First-principles data

Mg₅BaSb₄ in #164 | DFT-HSE06 | theoretical E_g (direct): 1.72 eV
Y₄Te₇ in #12 | DFT-HSE06 | theoretical E_g (direct): 1.21 eV | theoretical band gap with SOC: 0.87 eV
SiC₂N₄ in #224 | DFT-HSE06 | theoretical E_g (direct): 5.57 eV | density ρ: 1.23 g/cm3 | energy above the convex hull of competing phases: 235 meV/atom
Mg4Te3S in Pmm2 | DFT-HSE06 | theoretical E_g (direct): 2.72 eV | density ρ: 3.47 g/cm3 | energy above the convex hull of competing phases: 37 meV/atom
HgMgSe₂ in #31 | DFT-HSE06 | theoretical E_g (direct): 1.33 eV | theoretical band gap with SOC: 1.26 eV
Sr2CdAs2 in Cmc21 | HSE06+D3 | theoretical E_g (direct): 1.40 eV | theoretical band gap with SOC: 1.33 eV | density ρ: 5.34 g/cm3 | energy above the convex hull of competing phases: -57 meV/atom
Al₂CaAs₂O₇ in #155 | DFT-HSE06 | theoretical E_g (direct): 5.69 eV | theoretical band gap with SOC: 5.57 eV | density ρ: 3.38 g/cm3 | energy above the convex hull of competing phases: 8 meV/atom
Sm4PdO7 in P-1 | DFT-HSE06 (remark: 4f levels left out) | theoretical E_g (direct): 2.88 eV | theoretical band gap with SOC: 2.75 eV
Sn₃RaO₄ in #190 | DFT-HSE06 | theoretical E_g (direct): 2.60 eV | theoretical band gap with SOC: 2.58 eV | density ρ: 6.58 g/cm3 | energy above the convex hull of competing phases: 12 meV/atom
AlGa₃O₆ in #148 | r2SCANh | theoretical E_g (direct): 5.39 eV | density ρ: 5.95 g/cm3 | energy above the convex hull of competing phases: 22 meV/atom; vs observed: Al0.5Ga1.5O3 (alloy, monoclinic beta, C2/m): band gap = 5.15 eV (film, XPS energy loss onset)
HgAg₂GeTeS₃ in #1 | r2SCANh | theoretical E_g (direct): 1.32 eV | theoretical band gap with SOC: 1.28 eV | density ρ: 5.90 g/cm3 | energy above the convex hull of competing phases: 36 meV/atom
GeSi₂O₆ in #5 | DFT-HSE06 | theoretical E_g (direct): 6.98 eV
GdBaCl₅ in #15 | DFT-HSE06 | theoretical E_g (direct): 5.23 eV | theoretical band gap with SOC: 5.05 eV
ZrI₂ in #160 | HSE06+D3 | theoretical E_g (direct): 1.64 eV | density ρ: 6.72 g/cm3 | energy above the convex hull of competing phases: -81 meV/atom; vs observed: ZrI2 (α (β-MoTe2 type), P21/m): band gap = 0.1 eV (approximate, electrical)
AlMg₂CuTe₄ in #121 | DFT-HSE06 | theoretical E_g (direct): 2.54 eV
Al2SnCl8 in C2/c | DFT-HSE06 | theoretical E_g (direct): 5.04 eV